Simulation summary

crystal; space group; case; method; remark; mean atomic volume [Å³ per atom]; experimental value
ordered CdS0.25Se0.75; Cm, no. 8; -; MACE-MPA-0 (machine-learned potential); -; 29.2; -
ReRu9; P-6m2; -; GFN1-xTB (tight binding); -; 14.2; -
Ba2Bi; I4/mmm, no. 139; -1% biaxial strain in the (001) plane; DFT-PBE; -; 45.7; -
ScInN2; I41/amd; at 5 GPa; DFT-PBEsol; -; 11.6; -
Ga2BAs3; P3m1, no. 156; -; DFT-PBE; -; 20.4; -
BaK2S2; P-3m1, no. 164; +0.5% uniaxial strain along [11-20]; DFT-PBEsol; -; 31.7; -
ordered CdSe0.25Te0.75; Pmm2, no. 25; -; DFT (LDA); -; 32.0; -
10H-ZnS; -; -1% uniaxial strain along [11-20]; DFT (r2SCAN); -; 19.5; unstrained ZnS (10-layer polytype, P63mc): volume = 19.76 Å³/atom (diffraction)
lepidocrocite (HFeO2); Cmcm, no. 63; -; DFT-PBEsol; "not the ground state; doubtful: the run may have ended in a false, metastable or unconverged electronic or spin state"; 8.2; volume = 9.26 Å³/atom (diffraction)
hexagonal GaP; -; -; DFT-PBEsol; -; 20.6; GaP (F-43m): volume = 20.24 Å³/atom (diffraction)
BaSrZr2O6; Fm-3m, no. 225; -; DFT-PBEsol; -; 14.3; -
ordered In0.5Ga0.5Te; I222, no. 23; at 3 GPa; DFT (r2SCAN); -; 28.1; -
Fe3Sn; Fm-3m, no. 225; -; DFT (LDA); -; 12.7; Fe3Sn (P63/mmc): volume = 13.98 Å³/atom (diffraction)
PrCoNi3C; P6/mmm; -; DFT-PBE; -; 12.9; -
Ti3NbN4; I4/mmm, no. 139; -; GFN1-xTB (tight binding); -; 8.5; -
TaVCN; P3m1, no. 156; +4.5% biaxial strain in the (10-10) plane; PET-OMat-S (machine-learned potential); -; 10.8; -
strontiofluorite (SrF2); -; +0.5% biaxial strain in the (001) plane; MACE-MPA-0 (machine-learned potential); -; 17.1; unstrained SrF2 (Fm-3m): volume = 16.26 Å³/atom (diffraction)
LiMnVF6; P42nm, no. 102; -0.75% biaxial strain in the (110) plane; DFT (r2SCAN); -; 11.3; unstrained LiMnVF6 (P42nm): volume = 11.72 Å³/atom (293 K, diffraction)
ZrS2; P21/c, no. 14; -2.4% biaxial strain in the (001) plane; DFT-PBEsol; -; 19.4; -
ordered Ta0.5Nb0.5N; P-6m2, no. 187; +4.5% uniaxial strain along [11-20]; PET-OMat-S (machine-learned potential); -; 11.3; -
ErMn2AlAs; I4mm, no. 107; -; DFT-PBEsol; -; 16.3; -
Cd3PAs; Cmme, no. 67; -; DFT (LDA); -; 23.6; -
SnSb2Se2Te2; R-3m, no. 166; +1.6% biaxial strain in the (0001) plane; DFT-PBEsol; -; 28.0; -
3C-SiC; F-43m; -; PET-OMAD-S+D3(BJ) (machine-learned potential); -; 10.2; volume = 10.35 Å³/atom (diffraction)
cubic SrSnO3; -; -; rev-vdW-DF2; -; 14.0; SrSnO3 (Pnma): volume = 13.13 Å³/atom (diffraction)
ordered Zr0.25Ti0.75O2; P-4m2, no. 115; -; GFN1-xTB (tight binding); -; 11.0; -
W2CO; P-6m2, no. 187; at 15 GPa; DFT-PBEsol; -; 10.2; -
GaAl4PAs4; R3m; -; DFT (r2SCAN); -; 22.4; -
rock-salt InTe; -; -; PBE+D3; -; 30.6; volume = 29.22 Å³/atom (diffraction)
Hf2Ta; P-3m1; at 1 GPa; PET-OMat-S (machine-learned potential); -; 20.8; -
ScZnAlC2; P-4m2, no. 115; -; PET-OMat-S (machine-learned potential); -; 13.6; -
HfC; P63/mmc; -; revPBE; -; 15.1; -